Simulation summary

[r²SCAN (on a learned potential's structures, which DFT didn't relax again where its forces were small, with any size correction from that potential's own relaxations)] strontium gallium oxide SrGa4O7 [C2/c]: migration barrier for O by vacancies along the easiest path = 1.19 eV
[HSE] scandium molybdenum nitride Sc3MoN4 [P2/c]: volume = 10.8 Å³ per atom
[r²SCAN+rVV10] BaGa2SiSe6 [P1]: shear modulus = 17 GPa, Young's modulus = 45 GPa
[r²SCAN] Mg11Cu4In9 [Cmmm]: density = 5.28 g/cm³, energy above competing phases = 25 meV/atom, cohesive energy = 2.44 eV/atom, states at Fermi level = 0.34 per eV per atom
[r²SCAN] Ag2ZnGeTe4(123) [I-4] (remark: may be polar): surface energy = 0.37 J/m²
[r²SCAN] zirconium indium nitride Zr3InN [Cmcm]: bulk modulus = 134 GPa
[r²SCAN] Hf-Ta-Re compound HfTaRe [Imma], (101) surface: surface energy = 3.17 J/m²
[r²SCAN] Ti-Pt-Ga compound TiPt6Ga [P4/mmm], interstitial He (He_i): binding energy of one added He atom = -4.00 eV, volume that one added He atom takes up = 10.6 Å³, change of the cell's net moment with one He atom added = 0.00 μB
[the study of a defect (r²SCAN, against HSE06's band edges)] 4H-silicon carbide, As substitutional on Si (AsSi): defect's formation energy in mid-gap, under the growth that favours it = 1.70 eV, defect's formation energy in mid-gap on its cheapest site, under the growth that favours it = 1.70 eV
[r²SCAN] mercury cadmium selenide Hg4CdSe5 [I-4], (120) surface: ionization potential = 5.57 eV
[HSE06+D3] lead magnesium oxide Pb23MgO24 [Amm2]: calculated band gap with spin-orbit coupling = 1.84 eV, density = 9.43 g/cm³, energy above competing phases = 32 meV/atom
[r²SCAN+rVV10] indium(III) telluride [Imm2]: net magnetic moment = 0.00 μB per atom
[r²SCAN+rVV10] thallium gold bromide TlAuBr4 [C2/c], (112) surface: surface energy = 0.23 J/m²
[r²SCAN] La3Zn11 [Immm], (123) surface (remark: on (123), with the saddle 0.25 eV below the gas): barrier to splitting gaseous N2 in r2SCAN = 0.00 eV
[r²SCAN+rVV10] ZrTiPd [Amm2]: formation energy = -0.42 eV per atom
[r²SCAN] SrLa4Si3O13 [P63]: volume = 14.1 Å³ per atom
[r²SCAN] Nd2MgTiO6 [P21/c]: volume = 11.9 Å³ per atom
[r²SCAN+rVV10] MgSnAsP [Cc]: density = 3.97 g/cm³, cohesive energy = 3.37 eV/atom
[derived from HSE06, and from the study of a defect (r²SCAN, against HSE06's band edges, with one trapped carrier's self-interaction removed)] samarium magnesium palladium oxide Sm2MgPdO6 [P21/c], Ca substitutional on Sm (CaSm) (remark: 4f levels left out): distance of the dopant's acceptor level from the nearer band edge = 0.45 eV
[PBEsol against the same mixture relaxed again] lead sesquioxide [P21/c], compare: mixture: energy in PBEsol above the mixture of its competing phases = -4 meV per atom
[r²SCAN] Al8Ge [I4/mmm], interstitial Li (remark: sensitive to the k-mesh): voltage for one added Li atom = -1.46 V
[r²SCAN, against HSE06's band edges] wurtz-stannite Ag2CdSiS4, interstitial Zn (Zn_i): defect's donor level, below the conduction-band bottom = 1.16 eV, defect's deepest level, from the nearer band edge = 1.05 eV
[r²SCAN+rVV10] magnesium beryllium tin arsenide MgBeSn2As4 [I-42m]: mean surface energy of the equilibrium shape = 0.89 J/m², share of the equilibrium shape on its main form of face = 51 %, flatness of the equilibrium shape = 1.055, elongation of the equilibrium shape = 1, sphericity of the equilibrium shape = 0.96, formation energy of a 5 nm particle = -0.142 eV per atom
[r²SCAN] copper scandium oxide [R-3m]: volume = 10.8 Å³ per atom [experimental value: CuScO2 (P63/mmc): volume = 12.79 Å³/atom (250 K, diffraction)]